Calculated properties

Crystal, Space group, System, measured, Functional, Remark, Result
B2 AuZn, "Pm-3m, cubic", -, volume = 15.58 Å³/atom (diffraction), PBEsol, -, volume 15 Å³/atom
MnIn2Ti3O9, "C2/m, monoclinic", -, -, r²SCAN, -, net moment 0.3 μB/atom
chair graphane (CH), -, "+3% shear, axes [11-20] and [1-100]", -, PBE+D3(BJ), -, energy relative to the unstrained cell 4.518 meV/atom; shear stress 7.616 GPa
KNaNiF4, Fmm2, -1% biaxial strain in the (110) plane, -, r²SCAN, -, net moment 0.0 μB/atom
HfZr2N3, P-3m1, -, -, PBEsol, -, density of states within about 0.4 eV of the Fermi level 0.320 states/eV per atom
TaWS4, -, sheet, -, PBE, -, work function 5.8 eV
Fe2Pt3Ni3, Cmmm, -3% uniaxial strain along [010], -, EAM (force field), -, "energy relative to the unstrained cell 2.658 meV/atom; uniaxial stress, positive in tension -2.145 GPa"
Mg6SSe3Te2, "P3m1, trigonal", -, -, PBEsol, -, energy of formation -1.1 eV/atom
Cd2V2O7, Fd-3m, on the lattice of Cd2Ta2O7, -, PBEsol, -, computed smallest direct gap 1.414 eV
α-lithium aluminate, "R-3m, rhombohedral", (0001) plane strained biaxially by +1.2%, -, PBEsol, -, computed smallest direct gap 6.188 eV
Al2LuScO6, "I-42m, tetragonal", -, -, PBEsol, -, volume 10 Å³/atom
BaCa3S, "Pm-3m, cubic", -, -, HSE06, -, computed band gap 0.0 eV
ScPO4 (scandium phosphate), "I-4, tetragonal", (001) plane strained biaxially by +1.6%, -, PET-OMAD-S (machine-learned potential), -, "energy relative to the unstrained cell 1.723 meV/atom; mean in-plane stress, positive in tension 0.804 GPa"
cubic perovskite barium zirconate, -, optimized from Pm-3m input geometry, "band gap = 5.0 eV (perovskite, powder, optical spectroscopy)", HSE06@PBE, -, computed band gap 5.1 eV
Sn2Ag3Ni3, "Pm, monoclinic", -, -, WC, -, volume 16 Å³/atom
SnSSe, -, sheet, -, PBE, -, energy of formation -0.4 eV/atom
wurtzite gallium nitride, -, "biaxially strained by +3% in the (0001) plane, cell otherwise fixed", -, Tersoff (force field), -, "energy relative to the unstrained cell 29.95 meV/atom; mean in-plane stress, positive in tension 13.14 GPa"
Zn2MgS3, "P3m1, trigonal", -, -, PBEsol, -, energy of formation -1.0 eV/atom
CuNiRu2, "R3m, rhombohedral", -, -, WC, -, density of states within about 0.2 eV of the Fermi level 1.127 states/eV per atom; mean Fermi velocity 3.330 10⁵ m/s
AlGaN2, "P3m1, trigonal", -, -, HSE06, -, computed smallest direct gap 4.227 eV
orthorhombic calcium hydride, -, (010) plane strained biaxially by -2.4%, -, r²SCAN, doubtful: the result may have an error that comes from the set-up or the analysis, mean electron mass 0.72 m_e
TiRbCsCl6, "F-43m, cubic", -, -, SevenNet-l3i5 (machine-learned potential), without LO-TO splitting, top optical phonon 313 cm-1
L12 Rh3Ta, -, -, -, r²SCAN, without LO-TO splitting, top optical phonon 228 cm-1
Sn2GeSiO8, Imm2, -, -, HSE06@PBE, -, computed smallest direct gap 3.603 eV